Calculations on SrBaF4 (No. 123) with HSE06@PBE yield a theoretical bandgap of 8.5 eV.
Calculations on wurtzite zinc(II) selenide (under biaxial strain of +2% in the (0001) plane) with HSE06@PBE yield a theoretical bandgap of 2.3 eV. As measured, unstrained ZnSe (wurtzite, P63mc) has a band gap of 2.83 eV.
With DFT-PBE, we obtain for W2SSe3 (No. 156) (under biaxial strain of -3.6% in the (0001) plane) a theoretical bandgap of 0.9 eV.
With DFT-HSE06, we obtain for MoWSeTe2S (No. 156) (+1.5% (0001) biaxial strain, out-of-plane dimension fixed) a theoretical bandgap of 0.7 eV.
With DFT-HSE06, we obtain for AlSc2N3 (No. 164) a theoretical bandgap of 1.5 eV.
With HSEsol, we obtain for In3GaSe4 (I422) (at 0.5 GPa) a theoretical bandgap of 0.4 eV.
Calculations on rutile stannic oxide (No. 136) (under biaxial strain of +1.5% in the (001) plane) with DFT-PBE (remark: doubtful) yield a theoretical bandgap of 0.5 eV. In the lab, unstrained SnO2 (rutile, P42/mnm) shows a band gap of 3.8 eV (powder, UV-vis-NIR diffuse reflectance).
Calculations on SnTiBa2O6 (No. 99) (under biaxial strain of +1% in the (001) plane) with GLLB-SC yield a theoretical bandgap of 4.2 eV.
Calculations on Sn6SiO8 (No. 186) with DFT-PBE yield a theoretical bandgap of 1.9 eV.
Calculations on SnSi7Ge8 (No. 115) (sheared by +4.5% between the [001] and [100] axes) with GFN1-xTB (tight binding) yield a theoretical bandgap of 0.2 eV.
Calculations on hexagonal-diamond germanium (ε_[11-20] = +1.6%, uniaxial) with DFT-PBE yield a theoretical bandgap of 0.0 eV.
With DFT-PBEsol, we obtain for Al10Cu4Ru (No. 166) (under biaxial strain of +2.4% in the (0001) plane) a theoretical bandgap of 0.0 eV.